{"formula": "rhombohedral SnSi4C5", "sg": "#160", "xc": "GFN1-xTB (tight binding)", "mean electron mass [electron masses]": 0.60}
{"formula": "cubic Ba2TiSnO6", "sg": "#225", "xc": "PET-OMat-S+D3(BJ) (machine-learned potential)", "volume [Å³ per atom]": 14}
{"formula": "orthorhombic PtNiSi2", "sg": "#31", "case": "at 12 GPa", "xc": "DFT-PBEsol", "lattice constant a [Å]": 3.438, "lattice constant b [Å]": 5.243, "lattice constant c [Å]": 5.631, "density [g/cm³]": 10.14, "mean distance to the nearest neighbour [Å]": 2.306, "shortest distance from Si to its first shell of neighbours [Å]": 2.301}
{"formula": "rutile NiF2", "sg": "P42/mnm", "xc": "MACE-MPA-0 (machine-learned potential)", "lowest optical phonon at the zone centre (negative if imaginary) [cm⁻¹]": 26.13}
{"formula": "orthorhombic cadmium dichloride", "sg": "#58", "xc": "PW91", "lowest optical phonon at the zone centre (negative if imaginary) [cm⁻¹]": 47.44, "mean electronic relative permittivity": 3.719, "long-wavelength refractive index (mean over directions)": 1.929, "observed": "CdCl2 (R-3m): refractive index 1.714 (at 589 nm, least principal value)"}
{"formula": "TiTaAl4", "sg": "Imma", "case": "+3% uniaxial strain along [010], other dimensions held", "xc": "DFT-PBEsol", "density of states within about 0.4 eV of the Fermi level [states/eV per atom]": 0.505, "energy relative to the unstrained cell [meV/atom]": 8.899, "uniaxial stress, positive in tension [GPa]": 5.932}
{"formula": "rhombohedral Cd3SSe2", "sg": "#146", "xc": "GLLB-SC", "hole mass (harmonic mean over directions) [m_e]": 0.322}
{"formula": "cubic Tl2AgTiF6", "sg": "#225", "xc": "DFT-PBE", "remark": "doubtful: the cells may be in different spin or electronic states, so their differences needn't come from the stated change", "volume [Å³ per atom]": 19}
{"formula": "monoclinic Ga3Al3NP5", "sg": "#8", "case": "+3% uniaxial strain along [010]", "xc": "PBE0@PBE", "calculated band gap [eV]": 1.2}
{"formula": "LiSbSe2", "sg": "Pmmm", "xc": "optB88-vdW", "calculated band gap [eV]": 0.0}
{"formula": "In6Se7", "sg": "P21/m", "case": "+2.4% biaxial strain in the (001) plane, other dimensions held", "xc": "DFT-PBEsol", "calculated smallest direct gap [eV]": 0.294, "observed": "unstrained In6Se7 (P21/m): smallest direct gap 0.81 eV (20 K, microthermoreflectance)"}
{"formula": "triclinic PbCd2S3", "sg": "#1", "xc": "DFT-PBEsol", "remark": "doubtful: the cells may differ in a second way, such as a distortion that only some of them made, so their differences needn't come from the stated change", "energy relative to the Imm2 order [meV/atom]": -17.31}
{"formula": "MgY2O4", "sg": "I4/mmm", "xc": "MACE-MPA-0 (machine-learned potential)", "volume [Å³ per atom]": 12}
{"formula": "monoclinic Pb6S5Se", "sg": "#12", "case": "-3% biaxial strain in the (100) plane", "xc": "PET-OMat-S (machine-learned potential)", "volume [Å³ per atom]": 27}
{"formula": "Ir4NiSi10", "sg": "I4/m", "xc": "MACE-MPA-0 (machine-learned potential)", "volume [Å³ per atom]": 15}
{"formula": "monoclinic TaSnS2Se2", "sg": "#12", "xc": "PBE+D3(BJ)", "density [g/cm³]": 6.297, "mean distance to the nearest neighbour [Å]": 2.556, "lattice constant a [Å]": 13.24, "lattice constant b [Å]": 3.564, "lattice constant c [Å]": 6.647, "β of the conventional cell [°]": 118.7}
{"formula": "trigonal ZrSSe", "sg": "#156", "xc": "GW (G0W0 from PBE)", "calculated smallest direct gap [eV]": 2.065}
{"formula": "cubic potassium cadmium trifluoride", "xc": "PET-MAD-S 1.6 (machine-learned potential)", "remark": "without LO-TO splitting", "top optical phonon [cm⁻¹]": 455}
{"formula": "ZrNb4VN6", "sg": "P3m1", "xc": "DFT-PBE", "remark": "doubtful: it includes the strain energy of another functional's geometry", "energy of formation [eV per atom]": -1.1}
{"formula": "trigonal Mg3Si2GeN6", "sg": "#157", "xc": "LAK", "remark": "doubtful", "hole mass (harmonic mean over directions) [m_e]": 1.072}
{"formula": "cubic MoCd3", "sg": "#221", "xc": "DFT-PBE", "elastic constant C44 [GPa]": 64.72, "Poisson's ratio (Hill average)": 0.306, "longitudinal speed of sound in a polycrystal [km/s]": 4.194, "transverse speed of sound in a polycrystal [km/s]": 2.218, "elastic Debye temperature [K]": 275.7}
{"formula": "tetragonal zirconium oxide", "xc": "PET-OMat-S (machine-learned potential)", "elastic constant C44 [GPa]": 18.49, "Poisson's ratio (Hill average)": 0.345, "observed": "Poisson's ratio 0.31 (298 K, partially stabilised with 3 mol% Y2O3)"}
{"formula": "Zn3SSe2", "sg": "I-4m2", "xc": "DFT-PBEsol", "volume [Å³ per atom]": 21}
{"formula": "orthorhombic FePtB2", "sg": "#38", "case": "on the lattice of FeNiB2", "xc": "DFT (r2SCAN)", "density of states within about 0.2 eV of the Fermi level [states/eV per atom]": 0.258, "mean Fermi velocity [10⁵ m/s]": 5.041, "spin polarisation near the Fermi level [%]": 6.79, "largest spin moment on one atom [μB]": 1.360}